strontium osmium hydride Sr2OsH6 (#225) by LDA → V/N 11.6 A^3/atom
MgAg2SiTe4 (I-4) by r2SCAN → density 5.166 g/cm³, average nearest-neighbor distance 2.635 angstrom, lattice constant a 6.380 angstrom, c 12.30 angstrom, average distance from the Te site to the atoms in its nearest-neighbour shell 2.537 angstrom
sodium beryllium antimonide NaBeSb (#187) by HSE06 → density 3.591 g/cm³, average nearest-neighbor distance 2.718 angstrom, lattice constant a 4.126 angstrom, c 4.822 angstrom, average of the 3 shortest interatomic distances from the Sb site 2.382 angstrom; vs experiment: NaBeSb (Ni2In type, P63/mmc): density 3.71 g/cm³ (directly measured density)
thallium gallium aluminum arsenide TlGa3Al2As6 (#156) by GFN1-xTB (tight binding) → wavenumber of the lowest-lying optical phonon at the Brillouin zone centre (negative if imaginary) 16.51 1/cm
SrPbHg2O2S2 (#156) by mBEEF (remark: doubtful) → hole effective mass mh* harmonically averaged over directions 0.754 m_0
defect chalcopyrite CdAl2S4 (#82) by LDA → V/N 21.3 A^3/atom; vs experiment: volume 22.82 Å³/atom (diffraction)
tetragonal PbTiO3 (#99), +4.5% equibiaxial strain in (110) by MACE-MPA-0 (machine-learned potential) (remark: doubtful: it relaxed to a cell whose proportions differ from the given one's by over 8%) → V/N 15.5 A^3/atom; vs experiment: unstrained PbTiO3 (P4mm): volume 12.66 Å³/atom (90 K, diffraction)
La2Ru3Pt intermetallic (#166) by SevenNet-l3i5 (machine-learned potential) → polycrystalline shear modulus in the Voigt-Reuss-Hill approximation 13.15 GPa, E_VRH 38.20 GPa, C11 170.4 GPa, C12 158.7 GPa, C13 108.1 GPa, C33 143.4 GPa
2H-WS2 (#194), shear strain of +2.25% between the [0001] and [1-100] directions by GFN1-xTB (tight binding) (remark: doubtful: it relaxed to a cell whose proportions differ from the given one's by over 8%; without LO-TO splitting) → top zone-centre optical mode 450 1/cm; vs experiment: unstrained WS2 (P63/mmc): highest zone-centre phonon 438.3 cm⁻¹ (powder, 300 K, infrared reflectance)
ordered Cs0.5Rb0.5LiSe (#99) by PBEsol → calculated lowest direct bandgap 2.445 eV
CdSiF6 (#148), -2% equibiaxial strain in (10-10) by r2SCAN → V/N 12.0 A^3/atom
Sc3CoNi2 (P4/mmm) by PBEsol (remark: without LO-TO splitting) → top zone-centre optical mode 287 1/cm
Ru2NiAl3 intermetallic (#164), external pressure of 7.5 GPa by r2SCAN → near-Fermi-level density of states (DOS, window half-width ≈ 0.2 eV) 0.208 states/eV per atom
Sr2Zn4InGaGe2 (Amm2) by r2SCAN+SOC → V/N 21.0 A^3/atom
cesium sodium mercury fluoride CsNaHgF6 (#149) by SevenNet-0 (machine-learned potential) → ΔEf -1.75 eV atom⁻¹
ordered WReTe0.5S0.5Se3 (#6) by HSE06 → near-Fermi-level density of states (DOS, window half-width ≈ 0.4 eV) 0.304 states/eV per atom